Calculated properties

Compound; Symmetry; System; Theory; Remark; Result; observed
RbNiInCl6 (rubidium nickel indium chloride); P312; -; r2SCAN+rVV10; -; computed bandgap 2.78 eV; -
ordered AlP0.125As0.625Sb0.25; Pm; neutral native Al interstitial (Al_i), 48-atom simulation cell; HSE06; doubtful; "total spin moment per cell 0.250 μB; largest local spin magnetic moment μ_spin 0.008 μB"; -
Pb4Sn4Se2TeS5; Pm; -; PET-OMat-S (machine-learned potential); -; ΔHf -0.46 eV/atom; -
ordered Mg0.4Cd0.6Te(100) slab; I-4m2; 9.2 Å thick; PBEsol+D3(BJ); doubtful: it includes the strain energy of another functional's geometry; γ_surf 0.53 J/m²; -
ScRh2Pt; P4/mmm; Ag substituting for Rh, 25% Ag; PBEsol+DMFT; -; "largest long-lived d-shell local moment in the paramagnetic state 0.110 μB; largest unscreened (instantaneous) d-shell local moment 1.234 μB"; -
UCuSb2; P4/nmm; (100) surface, 6.4 Å film; LDA; doubtful: it includes the strain energy of another functional's geometry; γ_surf 1.26 J/m²; -
Sn2PtS6 (tin platinum sulfide); C2/m; 2D slab, number of layers: 1; HSE06@PBE; -; VBM depth below vacuum 6.93 eV; -
Mg2RuSn intermetallic; P63/mmc; -; MACE-MPA-0 (machine-learned potential); -; B0 76 GPa; -
Fe3Al2Si3; P-1; Se substituting for Si (11-fold site), 1 in 12; PET-OMat-S (machine-learned potential); -; substitutional energy 1.94 eV; -
L21 NbCo2Al; -; Sc-for-Nb substitution (Sc_Nb), 1 out of 8; PBEsol+DMFT; -; "largest long-lived d-shell local moment in the paramagnetic state 0.593 μB; largest unscreened (instantaneous) d-shell local moment 1.709 μB"; -
Ta3Ni; Pm-3n; neutral Ta vacancy, 32-atom cell; r2SCAN; -; density of states N(E) averaged over approximately EF ± 0.4 eV 0.816 states/eV per atom; -
Zn2BiVO6 (zinc bismuth vanadium oxide); P-1; Ti-for-Bi substitution (Ti_Bi), 1 out of 4; r2SCAN+rVV10; -; computed energy gap between occupied and unoccupied states 0.504 eV; -
Ga3Al2N4P; Cm; Sn-for-Ga substitution (Sn_Ga) (next to 4 N), 1 out of 9; PBEsol; -; density of states N(E) averaged over approximately EF ± 0.4 eV 0.119 states/eV per atom; -
Ti2Al intermetallic; P-62m; -; r2SCAN; -; ΔHf -0.28 eV/atom; -
CsHgBrI2; P21/m; -; r2SCAN+D4; doubtful; hole effective mass (harmonic mean over directions) 1.999 m_e; -
Pb3O4 (trilead tetraoxide); Pbam; -; HSE06; -; mean atomic volume 17.4 Å3/atom; Pb3O4 (P42/mbc): volume = 18.20 Å³/atom (293 K, diffraction)
ZrCu2Sn; P63/mmc; (10-10) surface, 11.1 Å film; HSE12s; -; density of states N(E) averaged over approximately EF ± 0.2 eV 0.305 states/eV per atom; -
Au7Bi intermetallic; Fm-3m; -; r2SCAN; -; lattice parameter along the a axis 8.468 Å; -
La3PtCu intermetallic; C2/m; -; optB88-vdW; doubtful: it includes the strain energy of another functional's geometry; ΔHf -0.53 eV/atom; -
SrMgGe3; Cmcm; (001) surface, 8.1 Å film; optB88-vdW; -; work function Φ 3.80 eV; -
RuCo2Ni2 intermetallic; C2/m; (100) surface, 7.2 Å thick; HISS; -; computed bandgap 0.00 eV; -
BaMnFeP2 (barium manganese iron phosphide); I-4m2; (100) surface, 7.6 Å thick; LDA; -; net spin moment 0.79 μB/atom; -
CoAuSn4 intermetallic; P4/mmm; -; PBEsol; -; "density of states N(E) averaged over approximately EF ± 0.2 eV 0.469 states/eV per atom; G_Hill 24.77 GPa; polycrystalline Young's modulus (Hill) 68.00 GPa; elastic tensor component C11 125.0 GPa; elastic tensor component C12 78.33 GPa; elastic tensor component C13 66.80 GPa"; -
IrPtSi (iridium platinum silicide); F-43m; As-for-Si substitution (As_Si), 1 out of 8; PBEsol; -; substitutional energy 1.68 eV; -
SrAu11Cu intermetallic; P-1; neutral Au monovacancy (V_Au) (next to 12 Au, 1 Cu and 1 Sr), 26-atom simulation cell; PBEsol; doubtful; density of states N(E) averaged over approximately EF ± 0.4 eV 0.258 states/eV per atom; -
Bi2O2Te (bismuth oxytelluride); I4/mmm; Pb-for-Bi substitution (Pb_Bi), 1 out of 10; vdW-DF2; doubtful: it includes the strain energy of another functional's geometry; substitutional energy -0.60 eV; -
PuSi (plutonium monosilicide); Pnma; -; GAM; -; "density of states N(E) averaged over approximately EF ± 0.2 eV 2.811 states/eV per atom; spin polarisation near the Fermi level 95.00 %; largest local spin magnetic moment μ_spin 5.501 μB"; -
W5Mo intermetallic; C2/m; -; HSE06; -; density of states N(E) averaged over approximately EF ± 0.2 eV 0.341 states/eV per atom; -
Fe2CoAl4; I4/mmm; neutral Co-on-Al antisite, 28-atom cell, from the pure elements; SevenNet-l3i5 (machine-learned potential); -; ΔEf 1.37 eV; -
Ti4NiGaN2 (titanium nickel gallium nitride); P-6m2; (11-20) surface, 4.4 Å thick; LDA; -; density of states N(E) averaged over approximately EF ± 0.2 eV 0.629 states/eV per atom; -
TiV3 intermetallic; Cmcm; (001) surface, 8.4 Å thick; r2SCAN; -; "average nearest-neighbor distance 2.408 Å; z_max − z_min of the slab's atomic positions 6.392 Å; minimum nearest-neighbour distance 2.325 Å"; -
In7GeN6As2; P1; middle pair; HSE06; doubtful: it includes the strain energy of another functional's geometry; energy of the pair relative to the two isolated defects 0.198 eV; -